| Compound | Symmetry | Case | lab value | Theory | Mean atomic volume [Å³/atom] |
|---|---|---|---|---|---|
| rhombohedral TiCuAl2 | No. 160 | - | - | DFT-PBE | 15.4 |
| KLiTa2O6 | Pmm2 | +0.8% uniaxial strain along [010] | - | DFT-PBE | 13.0 |
| Ge7Si | C2/m | +1% biaxial strain in the (001) plane | - | Tersoff (force field) | 22.6 |
| tetragonal KInTi2O6 | No. 123 | at 5 GPa | - | DFT-PBEsol | 11.2 |
| monoclinic Hf2TiVO8 | No. 3 | +1.2% uniaxial strain along [010] | - | DFT-PBEsol | 12.4 |
| trigonal Pb3Se2Te | No. 164 | +0.75% biaxial strain in the (0001) plane | - | PW91 | 31.9 |
| β-SnSe | Cmcm | -1% biaxial strain in the (010) plane | unstrained SnSe (Fm-3m): volume = 27.27 Å³/atom (diffraction) | rev-vdW-DF2 | 26.4 |
| tetragonal In2BP2As | No. 119 | - | - | DFT-PBEsol | 20.8 |
| monoclinic ordered PdGe0.5Si0.5 | No. 11 | - | - | DFT-PBE | 15.9 |
| Ga2AlP3 | Cmc21 | +0.8% biaxial strain in the (100) plane | - | PET-OMat-S (machine-learned potential) | 21.1 |
| orthorhombic Pb3HfZr2O9 | No. 65 | - | - | DFT-PBEsol | 14.1 |
| MgSiO3 perovskite | - | +1.5% uniaxial strain along [100] | unstrained MgSiO3 (Pnma): volume = 8.14 Å³/atom (298 K, diffraction) | PET-MAD-S 1.6 (machine-learned potential) | 8.2 |